Simulation summary

Formula & Space group & Case & Theory & Remark & Result & observed \\
\hline
Al3 Co1 & #123 & - & PET-OMat-S (machine-learned potential) & - & softest optical mode frequency at q = 0 (negative if unstable) 70.29 cm-1 & - \\
Ba2 O6 Tl1 V1 & #225 & - & HSE & doubtful: two programs disagree under PBEsol & softest optical mode frequency at q = 0 (negative if unstable) 46.60 cm-1 & - \\
TaMnIrAl & F-43m & +1.5% uniaxial strain along [111], other dimensions held & DFT-LDA & - & softest optical mode frequency at q = 0 (negative if unstable) 165.0 cm-1 & - \\
ordered Sr$_{0.5}$Ca$_{0.5}$Al$_{0.5}$Ga$_{0.5}$ & #216 & - & HSE & - & softest optical mode frequency at q = 0 (negative if unstable) 72.15 cm-1 & - \\
Ga2 Ge1 Rh2 & #164 & - & GGA-PBEsol & - & softest optical mode frequency at q = 0 (negative if unstable) 122.6 cm-1; ρ$_{ph}$(300 K) in the ab plane 26.88 μΩ·cm; phonon contribution to the c-axis resistivity at room temperature 42.30 μΩ·cm; electron-phonon coupling constant λ 0.834; 300 K electron mean free path 3.434 nm & - \\
PtAgCu2 & I4/mmm & - & PET-MAD-S 1.6 (machine-learned potential) & - & softest optical mode frequency at q = 0 (negative if unstable) 107.5 cm-1 & - \\
ordered Hg$_{0.8}$Cd$_{0.2}$S$_{0.6}$Se$_{0.4}$ & #107 & - & r²SCAN & - & softest optical mode frequency at q = 0 (negative if unstable) 28.43 cm-1 & - \\
Co2 Te1 Y2 & #187 & - & HSEsol & doubtful & softest optical mode frequency at q = 0 (negative if unstable) -43.56 cm-1 & - \\
ordered PtI$_{0.5}$Br$_{1.5}$ & #1 & - & GGA-PBEsol & - & softest optical mode frequency at q = 0 (negative if unstable) 28.89 cm-1 & - \\
ordered Cd$_{0.25}$Hg$_{0.25}$Zn$_{0.5}$Se & #8 & ε_[100] = +1%, uniaxial & PET-MAD-S 1.6+D3(BJ) (machine-learned potential) & - & softest optical mode frequency at q = 0 (negative if unstable) 24.62 cm-1 & - \\
Al2 B3 P4 Sb1 & #160 & in the Al$_2$B$_3$P$_4$As lattice & r²SCAN & - & softest optical mode frequency at q = 0 (negative if unstable) 74.01 cm-1 & - \\
Pt5 Ta1 & #65 & under 8 GPa & EAM (force field) & - & softest optical mode frequency at q = 0 (negative if unstable) 90.91 cm-1 & - \\
Bi1 Ca1 Cu1 Te3 & #11 & - & r²SCAN & - & softest optical mode frequency at q = 0 (negative if unstable) 32.24 cm-1 & - \\
Co2 P2 Zr1 & #164 & - & HSE & - & softest optical mode frequency at q = 0 (negative if unstable) 182.1 cm-1 & - \\
ordered CsNa$_{0.5}$Li$_{0.5}$Se & #115 & - & PET-MAD-S 1.6 (machine-learned potential) & - & softest optical mode frequency at q = 0 (negative if unstable) 48.23 cm-1 & - \\
monoclinic Cu$_2$SiS$_3$ & - & uniaxial ε_[001] = +3.6%, ε$_⊥$ = 0 & r²SCAN & - & softest optical mode frequency at q = 0 (negative if unstable) 70.57 cm-1 & - \\
3R-WS$_2$ & - & under 1 GPa & rev-vdW-DF2 & - & softest optical mode frequency at q = 0 (negative if unstable) 293.3 cm-1; average κ$_L$ at room temperature 121.2 W/(m K); lattice contribution to the thermal conductivity normal to the c axis at room temperature 179.4 W/(m K); lattice thermal conductivity κ$_L$ along c at room temperature 4.955 W/(m K); Tr(κ$_L$)/3 at room temperature with zero isotopic mass variance 168.6 W/(m K) & WS2 (P63/mmc) at ambient pressure: thermal conductivity 53 W/(m K) (bilayer), thermal conductivity 124 W/(m K) (in the basal plane, 295 K), thermal conductivity 2.9 W/(m K) (along c, 295 K, frequency-domain thermoreflectance) \\
ordered MgS$_{0.25}$Se$_{0.5}$Te$_{0.25}$ & #160 & - & r²SCAN & - & softest optical mode frequency at q = 0 (negative if unstable) 36.25 cm-1 & - \\
Sr2InSbO6 & C2/m & - & MACE-MPA-0 (machine-learned potential) & - & softest optical mode frequency at q = 0 (negative if unstable) 73.12 cm-1 & - \\
CsNa2Bi & Pmmn & - & r²SCAN & - & softest optical mode frequency at q = 0 (negative if unstable) 36.16 cm-1 & - \\
ordered InGa$_{0.5}$Al$_{0.5}$O$_3$ & #187 & under 20 GPa & GGA-PBEsol & - & softest optical mode frequency at q = 0 (negative if unstable) 91.33 cm-1 & - \\
ordered Mo$_{0.25}$W$_{0.75}$O$_3$ & #6 & -0.8% (001) biaxial strain & r²SCAN & - & softest optical mode frequency at q = 0 (negative if unstable) -77.03 cm-1 & - \\
Cd3MgS3Te & R3m & - & PET-OMAD-S (machine-learned potential) & - & softest optical mode frequency at q = 0 (negative if unstable) 46.27 cm-1 & - \\
Li2Ba2ZrS5 & C2/m & +1% biaxial strain in the (001) plane, other dimensions held & r²SCAN & - & softest optical mode frequency at q = 0 (negative if unstable) -27.56 cm-1; mean electronic dielectric constant ε$_∞$ 5.298; static refractive index n(0) averaged over directions 2.302 & - \\
NaYO2 & P63/mmc & -2% uniaxial strain along [11-20] & GGA-PBEsol & - & softest optical mode frequency at q = 0 (negative if unstable) 34.98 cm-1; mean electronic dielectric constant ε$_∞$ 3.621; static refractive index n(0) averaged over directions 1.903 & - \\
Bi1 Ce2 N1 & #129 & - & MACE-MPA-0 (machine-learned potential) & - & softest optical mode frequency at q = 0 (negative if unstable) 40.21 cm-1 & - \\
Cu1 Ga2 Sr1 Zn1 & #119 & - & PET-OMAD-S (machine-learned potential) & - & softest optical mode frequency at q = 0 (negative if unstable) 47.75 cm-1 & - \\
Co3 Pt1 & #221 & - & HSEsol & - & softest optical mode frequency at q = 0 (negative if unstable) 162.0 cm-1 & - \\
Ba3 O7 Ti2 & #42 & under 2.5 GPa & GGA-PBEsol & - & softest optical mode frequency at q = 0 (negative if unstable) 75.92 cm-1; mean electronic dielectric constant ε$_∞$ 5.631; static refractive index n(0) averaged over directions 2.373 & - \\
C1 I1 La1 N2 & #11 & - & PET-OMAD-S (machine-learned potential) & - & softest optical mode frequency at q = 0 (negative if unstable) 65.68 cm-1 & - \\
B1 C4 Cu1 N4 & #215 & uniaxial ε_[001] = -4.5%, ε$_⊥$ = 0 & MACE-MPA-0 (machine-learned potential) & - & softest optical mode frequency at q = 0 (negative if unstable) 71.01 cm-1 & - \\
Zr4Ta4CuAu3 & I4mm & - & EAM (force field) & doubtful: it relaxed to a cell whose proportions differ from the given one's by over 8% & softest optical mode frequency at q = 0 (negative if unstable) 46.38 cm-1 & - \\